Within r2SCAN+D4, a neutral silicon vacancy in orthorhombic SiSe2 (supercell of 36 atoms) is found to have a calculated largest gap near EF of 1.465 eV and a calculated HOMO-LUMO energy gap ΔEHL of 1.465 eV. Experiment gives undoped SiSe2 (phase not stated) a band gap of 2.4 eV.
Within PW91, pyrite-type PdSe2 (remark: doubtful: it includes the strain energy of another functional's geometry) is found to have an enthalpy of formation of -0.26 eV/atom.
A sheet of GeCr2SiTe6 (R3) (1 layer) was studied in HSEsol, where its total magnetic moment per atom equals 0.60 Bohr magnetons per atom.
Within GGA-PBE, α-Ti is found to have a volume of 17.3 Å³/atom. When it is measured, the volume is 17.66 Å³/atom (diffraction).
Within GGA-PBE, B4SbAs3 (P-43m) (remark: doubtful) is found to have a mean clamped-ion dielectric constant of 10.44 and an orientationally averaged refractive index in the long-wavelength limit of 3.232.
Within vdW-DF-cx, Al substituting for Ge in α-GeSe (Pnma) (12.5% Al) is found to have a calculated HOMO-LUMO energy gap ΔEHL of 0.000 eV.
Within GGA-PBEsol, a neutral hafnium vacancy (site 3 of 5) in GeHf5N8 (Pm) (28 atoms per supercell, pure elements as reference) is found to have an E_form of 9.52 eV.
Within SevenNet-l3i5 (machine-learned potential), rutile GeO2 (P42/mnm) is found to have a volume of 9.7 Å³/atom. In experiments on it, the volume is 9.20 Å³/atom (diffraction).
Zn substituting for Au in beta-Ti3Au (Pm-3n) (1 in 8) was studied in PET-MAD-S 1.6 (machine-learned potential), where its energy of substitution equals 1.08 eV.
ScIn3O6 (R3) was studied in GGA-PBE, where its mass per unit volume equals 6.242 g/cm^3, its average nearest-neighbor distance equals 2.124 Å, its cell length a equals 5.517 Å, its lattice constant c equals 14.70 Å, its average nearest-neighbor distance around In (CN = 6) equals 2.222 Å and its average nearest-neighbor distance around Sc (CN = 6) equals 2.149 Å.
Within GGA-PBEsol, CdSnSbBi (R3m) is found to have an enthalpy of formation of 0.06 eV/atom.
Within PBEsol+D3, GaAlSbAs (I212121) (remark: doubtful: it includes the strain energy of another functional's geometry) is found to have an E_mix (ref. GaAlSb2 and GaAlAs2, both P-4m2) of 12.54 meV/atom.